| Compound | Space group | Case | expt. | Functional | Remark | Result |
|---|---|---|---|---|---|---|
| rock salt LaTe | Fm-3m | - | volume = 33.11 Å³/atom (diffraction) | BLYP | - | volume 36.4 Å³ per atom |
| Ce15B8N25 | R-3c | - | - | r2SCAN+D4 | - | formation energy -1.66 eV per atom |
| rock salt EuO | - | - | bulk modulus = 118 GPa (high-pressure compression) | r2SCAN+rVV10 | - | bulk modulus 110 GPa |
| cubic Sb2O3 | - | - | volume = 17.17 Å³/atom (diffraction) | PET-MAD (a learned potential that was trained on r2SCAN), at its own relaxed structure and not DFT's | - | volume 18.1 Å³ per atom |
| CsCl-type ScCu | - | - | volume = 17.26 Å³/atom (diffraction) | optB88-vdW | - | volume 17.0 Å³ per atom |
| NbIr | P4/mmm | - | Young's modulus = 268 GPa (L1_0) | LDA | - | isotropic shear modulus 121 GPa; isotropic Young's modulus 319 GPa; isotropic Poisson's ratio 0.321; elastic constant C11 493 GPa; elastic constant C12 154 GPa; elastic constant C13 222 GPa |
| KCu3S2 | C2/m | - | - | B3LYP | it relaxed far from the starting structure | formation energy -0.64 eV per atom |
| AlB2-type TiB2 | P6/mmm | - | shear modulus = 259 GPa (hexagonal, average shear modulus), Young's modulus = 510 GPa (fibre), Poisson's ratio = 0.11 (ceramic, hot pressed), C11 = 690 GPa (single crystal), C12 = 48.98 GPa (single crystal, 300 K), C13 = 95.25 GPa (single crystal, 300 K) | optB88-vdW | - | isotropic shear modulus 249 GPa; isotropic Young's modulus 562 GPa; isotropic Poisson's ratio 0.127; elastic constant C11 638 GPa; elastic constant C12 69.9 GPa; elastic constant C13 106 GPa |
| Ta | Im-3m | - | shear modulus = 69.2 GPa (bcc), Young's modulus = 190 GPa (wire, 0.08 mm diameter), Poisson's ratio = 0.35 (annealed), C11 = 260.9 GPa (single crystal, 300 K, adiabatic), C12 = 161 GPa (bcc, single crystal, 298 K) | OFR2 | - | isotropic shear modulus 65.6 GPa; isotropic Young's modulus 178 GPa; isotropic Poisson's ratio 0.357; elastic constant C11 281 GPa; elastic constant C12 171 GPa; elastic constant C13 171 GPa |
| AlV4S8 | F-43m | - | - | HSE06 | - | volume 18.4 Å³ per atom |
| Cu2MnAl Heusler alloy | Fm-3m | - | saturation moment per atom = 0.95 μB (moment per Mn) | LDA | - | net magnetic moment 0.81 μB per atom |
| Ca3Cr2Si3O12 | Ia-3d | - | a = 11.999 Å (garnet, 299 K, X-ray diffraction) | PBE+U | - | lattice constant a 12.127 Å |
| CaMgSi | Pnma | - | - | r2SCAN+rVV10 | - | formation energy -0.51 eV per atom |
| zinc blende BSb | - | - | - | BEEF-vdW | - | formation energy 0.38 eV per atom |
| B2 NiGa | Pm-3m | - | a = 2.887 Å | MS2 | - | lattice constant a 2.870 Å |
| RbInS2 | C2/c | - | - | optB88-vdW | - | formation energy -1.06 eV per atom |
| rock-salt PbTe | Fm-3m | - | volume = 29.18 Å³/atom (diffraction) | BLYP | - | volume 38.2 Å³ per atom |
| monoclinic CuF2 | - | - | volume = 11.45 Å³/atom (diffraction) | PET-OMat (a learned potential that was trained on PBE), at its own relaxed structure and not DFT's | - | volume 12.1 Å³ per atom |
| α-Sn | - | - | Sn (diamond cubic (alpha-Sn), Fd-3m): highest zone-centre phonon = 198 cm⁻¹ (film, 300 K, Raman spectroscopy) | PET-MAD, harmonic, on a structure that the potential relaxed and DFT didn't | without LO-TO splitting | highest zone-center phonon frequency 180 cm⁻¹ |
| WB4 | P63/mmc | - | - | rev-vdW-DF2 | - | lattice constant a 2.950 Å; lattice constant c 10.992 Å |
| Cs2HgSn3S8 | P212121 | - | band gap = 2.72 eV (orthorhombic) | AM05 | it relaxed far from the starting structure | calculated least direct gap 1.92 eV |
| ZB InP | - | on the r2SCAN+rVV10 structure | cohesive energy = 3.3 eV per atom (zincblende) | diffusion Monte Carlo | - | cohesive energy 3.27 eV per atom |
| Eu2O2(SO4) | C2/c | - | volume = 12.36 Å³/atom (diffraction) | HSEsol | - | volume 12.0 Å³ per atom |
| BaLa2ZnO5 | I4/mcm | - | static permittivity = 20.3 (ceramic, at microwave frequency) | revPBE | - | static dielectric constant 50.5 |
| ErPdSb | F-43m | - | Young's modulus = 123 GPa (half-Heusler, polycrystal, spark plasma sintered, PEM) | r2SCAN+D4 | - | isotropic shear modulus 51.1 GPa; isotropic Young's modulus 131 GPa; isotropic Poisson's ratio 0.287; elastic constant C11 163 GPa; elastic constant C12 72.5 GPa; elastic constant C13 72.5 GPa |
| D022 TaPd3 | I4/mmm | - | - | BLYP | - | net magnetic moment 0.00 μB per atom |
| ThOTe | P4/nmm | - | optical gap = 1.45 eV (at an unstated temperature, by optical absorption, on a single crystal) | PBE | - | calculated band gap 0.28 eV |
| KAsSe2 | Cc | - | - | r²SCAN | - | lattice constant a 7.844 Å; lattice constant b 10.763 Å; lattice constant c 12.763 Å; cell angle β 107.98 degrees |
| γ-CuBr | - | - | C44 = 14.7 GPa | BLYP | - | elastic constant C33 43.9 GPa; elastic constant C44 18.4 GPa; elastic constant C66 18.4 GPa |
| KIn(TeO3)2 | Pnma | - | - | r2SCANh | - | calculated band gap 4.07 eV |
| SrAuSi3 | I4mm | - | Debye temperature = 410 K (polycrystal, calorimetric, low-temperature specific heat) | revPBE+D3 | - | longitudinal speed of sound 4.88 km/s; transverse speed of sound 2.66 km/s; Debye temperature 332 K |
| rhombohedral S | R-3 | - | a = 10.818, c = 4.28 Å (rhombohedral S6, hexagonal axes) | r²SCAN | - | lattice constant a 10.913 Å; lattice constant c 4.439 Å |